Q: What does r2SCAN + SOC give for tetragonal PbTl4Te3 (space group I4/mcm)?
A: The bandgap (r2SCAN, SOC included) is 0.08 eV.
When it is measured, the band gap is 0.19 eV (tetragonal, single crystal, ellipsometry / UV-vis diffuse reflectance).

Q: What does r2SCAN + SOC give for rhombohedral RuBaO5 (space group R-3c)?
A: The bandgap (r2SCAN, SOC included) is 1.18 eV.

Task: estimate the r2SCAN + SOC result for triclinic C4H4N4O8 (space group P-1).
Answer: bandgap (r2SCAN, SOC included) 3.76 eV

Q: What does r2SCAN + SOC give for tetragonal BiNa2SbSe4 (space group I-4m2)?
A: The bandgap (r2SCAN, SOC included) is 0.00 eV.

Q: What does r2SCAN + SOC give for triclinic C11H14N3O5P (space group P-1)?
A: The bandgap (r2SCAN, SOC included) is 4.19 eV.

Task: estimate the r2SCAN + SOC result for monoclinic Lu6Si4O17 (space group P2/c).
Answer: bandgap (r2SCAN, SOC included) 4.90 eV

Q: What does r2SCAN + SOC give for beta-sodium gallate?
A: The bandgap (r2SCAN, SOC included) is 3.56 eV.

Q: What does r2SCAN + SOC give for monoclinic NbBaNaSe4 (space group P21/m)?
A: The bandgap (r2SCAN, SOC included) is 1.73 eV.

Task: estimate the r2SCAN + SOC result for monoclinic ordered Na1.5Li0.5HfO3 (space group C2/m).
Answer: bandgap (r2SCAN, SOC included) 5.38 eV

Task: estimate the r2SCAN + SOC result for triclinic CuLu3O6 (space group P-1).
Answer: bandgap (r2SCAN, SOC included) 0.57 eV

Q: What does r2SCAN + SOC give for monoclinic C8H20I4N2O2Pb (space group C2/c)?
A: The bandgap (r2SCAN, SOC included) is 1.33 eV.

Q: What does r2SCAN + SOC give for rhombohedral cobalt sesquioxide (space group R-3c)?
A: The bandgap (r2SCAN, SOC included) is 1.24 eV.
When Co2O3 (phase not stated) is measured, the band gap is 1.8 eV (approximate value).

Task: estimate the r2SCAN + SOC result for Na3Ba2SrBiSb2 (space group Amm2).
Answer: bandgap (r2SCAN, SOC included) 0.96 eV

Q: What does r2SCAN + SOC give for monoclinic BiTeO4 (space group C2)?
A: The bandgap (r2SCAN, SOC included) is 2.82 eV.

Q: What does r2SCAN + SOC give for triclinic C28H18N6 (space group P-1)?
A: The bandgap (r2SCAN, SOC included) is 0.28 eV.

Q: What does r2SCAN + SOC give for monoclinic KIBr (space group C2/m)?
A: The bandgap (r2SCAN, SOC included) is 2.00 eV.